Task: estimate the DFT (PBE) result for hexagonal AgK$_5$S$_3$ [P$\bar{6}$2m, #189].
Answer: electron effective mass 0.32 mₑ

Task: estimate the Stillinger-Weber (force field) result for a 2D sheet of ordered W$_{0.5}$Mo$_{0.5}$Te$_2$ (uniaxially strained in-plane by +1.5%, normal to a shortest lattice vector).
Answer: strain energy per atom 2.095 meV atom⁻¹ and uniaxial membrane stress (negative in compression) 1.211 N/m

Task: estimate the PW91 result for AlB2N2P [Cm] (on the lattice of GaB2N2P).
Answer: calculated bandgap energy 1.15 eV

Task: estimate the HSE06@PBE result for tetragonal Hf$_2$PbBaO$_6$ [P4/mmm, #123] (under an applied pressure of 5 GPa).
Answer: calculated bandgap energy 5.01 eV

Task: estimate the DFT (PBE) result for a 2D sheet of TiZr$_2$S$_3$Se$_3$.
Answer: electron affinity 5.31 eV

Q: What does r2SCAN meta-GGA give for Pb3SO6 [Cmcm] (remark: doubtful: it includes the strain energy of another functional's geometry)?
A: The ΔE$_f$ is -1.51 eV atom⁻¹.
When Pb3SO6 (P21/m) is measured, the formation enthalpy is -1373.1 kJ/mol, or -1.4231 eV/atom (298 K).

Task: estimate the MACE-MPA-0+D3(BJ) (machine-learned potential) result for tetragonal Zr$_2$HfSiO$_8$ [I$\bar{4}$, #82].
Answer: cell volume per atom 10.8 Å^3/atom

Task: estimate the DFT (PBEsol) result for SiGe5N8 [Pm] (-1% biaxial strain in the (010) plane).
Answer: average in-plane stress (tensile positive) -4.371 GPa

Task: estimate the r2SCAN meta-GGA result for KLaSn2O6 [P4/mmm] (+0.8% biaxial strain in the (001) plane).
Answer: calculated bandgap energy 2.13 eV

Q: What does PET-MAD-S 1.6 (machine-learned potential) give for a sheet of Nb2MoReSeS7 (-1.5% biaxial strain in its plane)?
A: The strain energy per atom is 6.136 meV atom⁻¹ and the average in-plane stress σ$_{2D}$ (+ tensile, − compressive) is -2.139 N/m.

Q: What does HSE06@PBE give for rhombohedral ordered Cd$_{0.5}$Zn$_{0.5}$SnO$_3$ [R3, #146] (uniaxially strained by -1.5% along [11$\bar{2}$0], zero transverse strain)?
A: The calculated bandgap energy is 3.05 eV.

Task: estimate the PBE+D3(BJ) result for monoclinic Sn$_4$Cu$_3$Au [C2, #5] (biaxial ε$_∥$ = +1%, (001) plane).
Answer: near-Fermi-level density of states (DOS, window half-width ≈ 0.4 eV) 0.336 states/eV per atom

Task: estimate the DFT-LDA result for YZn3PAs2 [P-6m2] (+2.25% biaxial strain in the (11-20) plane, other dimensions held).
Answer: average in-plane stress (tensile positive) 2.951 GPa

Q: What does r2SCAN meta-GGA give for Ge3Si3N8 [Imm2] (+2.25% biaxial strain in the (100) plane, other dimensions held)?
A: The calculated min. direct gap is 2.569 eV.

Task: estimate the DFT (PBE) result for tetragonal AgPbOF [P4/nmm, #129].
Answer: cell volume per atom 16.0 Å^3/atom

Q: What does DFT-LDA give for cubic SnBaSO$_6$ [F$\bar{4}$3m, #216]?
A: The polycrystalline longitudinal elastic wave velocity v$_l$ is 6.973 km s⁻¹, the polycrystalline shear wave velocity is 4.100 km s⁻¹ and the Debye temperature from elastic wave velocities is 587.7 K.

Task: estimate the PBE0@PBE result for willemite-II trisilicon tetranitride [I$\bar{4}$3d, #220] (biaxial ε$_∥$ = +2%, (001) plane).
Answer: calculated min. direct gap 6.294 eV
Experiment gives unstrained Si3N4 (γ, spinel, Fd-3m) a band gap of 5.05 eV (direct).

Q: What does DFT (PBEsol) give for orthorhombic Al$_3$As$_2$Sb [Imm2, #44]?
A: The cell volume per atom is 24.9 Å^3/atom.

Q: What does optB88-vdW give for WNbS2Se2 [P3m1]?
A: The cell volume per atom is 20.5 Å^3/atom.

Q: What does MACE-MPA-0 (machine-learned potential) give for monoclinic Sn$_2$TiSiO$_8$ [C2/m, #12]?
A: The shear modulus (VRH average) is 109.6 GPa, the Young's modulus E in the Hill approximation is 278.5 GPa, the VRH Poisson's ratio is 0.270, the polycrystalline longitudinal elastic wave velocity v$_l$ is 7.870 km s⁻¹, the polycrystalline shear wave velocity is 4.417 km s⁻¹ and the Debye temperature from elastic wave velocities is 660.7 K.

Q: What does HSE06 hybrid DFT give for orthorhombic ordered Na$_{0.75}$Li$_{0.25}$Ge [Pnma, #62]?
A: The calculated min. direct gap is 1.529 eV.

Q: What does DFT (PBE) give for monoclinic Al$_5$Ag [C2/m, #12]?
A: The lowest zone-center optical phonon frequency (negative if imaginary) is 76.38 cm⁻¹.

Task: estimate the BLYP result for IrAu [Pm-3m].
Answer: near-Fermi-level density of states (DOS, window half-width ≈ 0.2 eV) 1.603 states/eV per atom and mean Fermi velocity ⟨v$_F$⟩ 3.567 10⁵ m/s

Q: What does DFT (PBEsol) give for tetragonal ZnMnMg$_2$O$_4$ [P4mm, #99] (remark: not the ground state)?
A: The near-Fermi-level density of states (DOS, window half-width ≈ 0.2 eV) is 0.070 states/eV per atom, the spin polarization near E$_F$ is 25.90 % and the maximum site-projected spin moment is 3.893 μB.

Task: estimate the DFT (PBEsol) result for orthorhombic Mo$_3$TiN$_2$ [Imm2, #44].
Answer: cell volume per atom 11.7 Å^3/atom

Q: What does PBE+D3 give for a 2D sheet of MgSnO$_2$ (+3% uniaxial strain along the shortest lattice vector) (remark: doubtful)?
A: The VBM depth below vacuum is 3.52 eV.

Q: What does DFT-LDA give for tetragonal TaBiSr$_2$O$_6$ [I4/m, #87]?
A: The crystallographic density D$_x$ is 7.735 g cm⁻³, the average nearest-neighbour interatomic distance is 2.119 Å, the a-axis lattice constant is 5.784 Å, the lattice constant c is 8.487 Å and the mean distance between the strontium site and the 4 closest atoms is 2.555 Å.

Q: What does DFT (PBEsol) give for tetragonal LiNiO$_2$ (lithium nickel dioxide) [P4/mmm, #123] (constrained to the LiTiO$_2$ lattice)?
A: The polycrystalline shear wave velocity is 3.932 km s⁻¹ and the Debye temperature from elastic wave velocities is 636.4 K.

Q: What does HSE06@PBE give for hexagonal trisodium antimonide [P6$_3$/mmc, #194] (biaxial ε$_∥$ = +1.6%, (0001) plane)?
A: The calculated bandgap energy is 0.97 eV.
In experiments on Na3Sb (hexagonal, P63/mmc), the band gap is 1.1 eV (n-type photocathode).

Q: What does PET-OMAD-S+D3(BJ) (machine-learned potential) give for beta-indium(II) selenide (biaxial ε$_∥$ = -1.5%, (0001) plane) (remark: without LO-TO splitting)?
A: The highest optical phonon frequency at Γ is 237 cm⁻¹.
Experimentally, unstrained InSe (P63/mmc) has a highest zone-centre phonon of 227 cm⁻¹ (micro-Raman at room temperature).

Task: estimate the HSE06 hybrid DFT result for trigonal ScGe$_2$SbSe$_5$ [P3m1, #156] (uniaxially strained by +3% along [1$\bar{1}$00], zero transverse strain).
Answer: calculated min. direct gap 1.026 eV

Task: estimate the vdW-DF result for tetragonal SiO$_2$ (silicon(IV) oxide) [I4$_1$/amd, #141].
Answer: calculated min. direct gap 6.072 eV
Experiment gives SiO2 (P42/mnm) an optical gap of 8.75 eV (single crystal, 290 K, optical absorption threshold).